First-principles data

Within PBEsol, SrCaTe4 in P4/nbm, tetragonal is found to have a bulk modulus of 39 GPa. Within PET-OMat-S (machine-learned potential), AgAuCu3In in P-3m1, trigonal (P-3m1-ordered, unlike-pair fraction 100%) is found to have a transverse speed of sound in a polycrystal of 1.322 km/s and an elastic Debye temperature of 179.4 K. In the lab, MgMn2O4 (phase not stated) shows a saturation moment per atom of 0.029 μB (4.2 K, approximate). Within PBEsol, MgMn2O4 in Cmcm is found to have a magnetic moment of 1.03 μB/atom. Within rMS-RPBEl, AgPd2Zn in Fm-3m (started as Fm-3m) is found to have a calculated band gap of 0.00 eV. Ba2GaNbO6 in P4/mmm, tetragonal (-2.4% strain applied along the [100] axis) was studied in PBEsol (remark: without LO-TO splitting), where its highest zone-center phonon equals 676 cm-1. WHfSSe2Te in P3m1, trigonal was studied in rev-vdW-DF2, where its formation energy equals -0.79 eV/atom. Experiment gives Cs2AgBiCl6 (Fm-3m) a band gap of 2.8 eV (indirect). Within M05-2X, Cs2AgBiCl6 double perovskite is found to have a calculated band gap of 5.46 eV. Ag2CdGeSe2Te2 in P1, triclinic was studied in PBEsol, where its density equals 5.883 g/cm³, its mean distance to the nearest neighbour equals 2.548 Å, its lattice constant a equals 7.438 Å, its lattice constant b equals 7.543 Å, its lattice constant c equals 8.663 Å and its mean distance from the Cd site to its 3 nearest neighbours equals 2.705 Å. Ba2LaTaO6 in R-3 (+1.5% uniaxial strain along [1-100], other dimensions held) was studied in RS-DDH (remark: doubtful: the cells may differ in a second way, such as a distortion that only some of them made, so their differences needn't come from the stated change), where its calculated band gap equals 5.51 eV. In the lab, unstrained Nb3B4 (Immm) shows a volume of 10.97 Å³/atom (diffraction). Nb3B4 in Immm, orthorhombic (+1.2% strain applied along the [100] axis) was studied in PET-OMat-S (machine-learned potential), where its volume equals 10.7 Å³/atom. Within LDA, GeAt2 in P6_3mc, hexagonal is found to have an electron effective mass of 0.16 m_e. Within r2SCAN, Mg3HgS2Se2 in R3m (on the lattice of Cd3HgS2Se2) is found to have a mean distance to the nearest neighbour of 2.582 Å and a mean distance from the Mg site to its 4 nearest neighbours of 2.604 Å. Within PBEsol+SOC, Ca2Ni3 in P-3m1, trigonal is found to have a density of states within about 0.2 eV of the Fermi level of 0.845 states/eV per atom. OsRuRh8 in P2/m, monoclinic was studied in r2SCAN, where its shortest distance from Os to its first shell of neighbours equals 2.661 Å and its longest distance from Os to its first shell of neighbours equals 2.685 Å. Within HSE06, La3Mn2O7 in I4/mmm, tetragonal (remark: doubtful: it includes the strain energy of another functional's geometry) is found to have a formation energy of -2.84 eV/atom. In5GaP5As in Pmm2 was studied in DD-r2SCANH, where its calculated smallest direct gap equals 1.367 eV. BaSnV2O8 in P-3m1, trigonal was studied in CHGNet 0.3.0 (machine-learned potential), where its shear modulus (Hill average) equals 13.37 GPa, its Young's modulus (Hill average) equals 36.69 GPa, its elastic constant C11 equals 87.90 GPa, its elastic constant C12 equals 51.08 GPa, its elastic constant C13 equals 27.67 GPa and its elastic constant C33 equals 60.31 GPa. TaNb2VN4 in Pmm2, orthorhombic (under 9 GPa pressure) was studied in r2SCAN, where its longest distance from Ta to its first shell of neighbours equals 2.164 Å and its change in volume equals -2.505 %. Within r2SCAN, Sc7V2Te2 in Imm2, orthorhombic is found to have a magnetic moment of 0.46 μB/atom. GaVO4 in P2/c, monoclinic was studied in SCAN+rVV10, where its volume equals 9.6 Å³/atom. Au7Co in Fm-3m (on the lattice of Ir7Co) was studied in r2SCAN (remark: doubtful), where its shear modulus (Hill average) equals 61.75 GPa, its Young's modulus (Hill average) equals 176.5 GPa, its Poisson's ratio (Hill average) equals 0.429, its longitudinal speed of sound in a polycrystal equals 4.824 km/s, its transverse speed of sound in a polycrystal equals 1.698 km/s and its elastic Debye temperature equals 238.8 K. Ru4Ni5 in I4/m (on the lattice of Fe4Ni5) was studied in r2SCAN, where its density of states within about 0.2 eV of the Fermi level equals 1.579 states/eV per atom. Within LAK, Rb2GeBr2I2 in I4/mmm is found to have a volume of 40.3 Å³/atom. Au2CuTiTe4 in I-42m, tetragonal was studied in optB88-vdW, where its density of states within about 0.2 eV of the Fermi level equals 0.704 states/eV per atom.